Crystal  Space group  Case  expt.  Theory  Remark  Result
InAlO3  P63/mmc  -  -  MACE-MPA-0 (machine-learned potential)  without LO-TO splitting  highest zone-center phonon frequency 726 cm⁻¹
CoBr$_2$  -  sheet  -  DFT-HSE06  -  computed band gap 3.25 eV
NiMgTi$_2$O$_6$  R3  -  -  rigid-ion Morse (force field)  -  bulk modulus 169 GPa
beta-quartz SiO$_2$  -  biaxially strained by -3.6% in the (11-20) plane, cell otherwise fixed  unstrained SiO2 (phase not stated): band gap = 9.0 eV (indirect)  PBE0@PBE  -  computed band gap 8.44 eV
ordered ReS0.5Se1.5  Cm  -  -  rev-vdW-DF2  -  volume 20.4 Å³ per atom
ordered AlP$_{0.5}$As$_{0.5}$  R3m  -  -  DFT-PBE  without LO-TO splitting  highest zone-center phonon frequency 408 cm⁻¹
Ga$_3$Al$_2$BN$_6$  P3m1  -  -  DFT-PBE  -  hole mass (harmonic mean over directions) 0.623 m_e
BiRuFe$_2$O$_6$  R3  -  -  DFT-PBE  -  lattice constant a 5.347 Å; lattice constant c 14.37 Å; density 7.251 g/cm³; mean distance to the nearest neighbour 1.997 Å; shortest distance from O to its first shell of neighbours 1.939 Å; longest distance from O to its first shell of neighbours 2.193 Å
BaTi$_2$HfO$_6$  R32  -  -  DFT-r2SCAN  -  net magnetic moment 0.19 μB per atom
Hf$_3$VO$_8$  C2/m  -  -  DFT-PBEsol  -  lattice constant a 9.453 Å; lattice constant b 6.276 Å; lattice constant c 4.760 Å; density 8.401 g/cm³; mean distance to the nearest neighbour 1.990 Å; β of the conventional cell 90.20 °
orthorhombic CaBr$_2$  -  biaxial ε$_∥$ = -1.2%, (100) plane  unstrained CaBr2 (Pnnm): volume = 32.74 Å³/atom (diffraction)  MACE-MPA-0 (machine-learned potential)  -  volume 34.3 Å³ per atom
WO$_2$  P2$_1$/c  in the unit cell of TiO$_2$  -  DFT-PBE  without LO-TO splitting  highest zone-center phonon frequency 636 cm⁻¹
HfPtSe$_4$  P2/m  biaxial ε$_∥$ = -1%, (100) plane  -  PBE+D3(BJ)  -  energy relative to the unstrained cell 1.655 meV/atom; mean in-plane stress, positive in tension -1.099 GPa
SnBr$_4$  P2$_1$/c  at a pressure of 6 GPa  SnBr4 (P21/c) at ambient pressure: volume = 38.96 Å³/atom (diffraction)  PET-OMAD-S+D3(BJ) (machine-learned potential)  -  volume 25.4 Å³ per atom
SnPbS$_2$  P4/mmm  -  SnPbS2 (Pnma): optical gap = 1.05 eV  DFT (LDA)  -  computed band gap 0.00 eV
Ca$_2$NiOsO$_6$  P2$_1$/c  -  saturation moment per atom = 0.048 μB (powder, 5 K, SQUID hysteresis loop to 5 T)  DFT-r2SCAN  -  net magnetic moment 0.00 μB per atom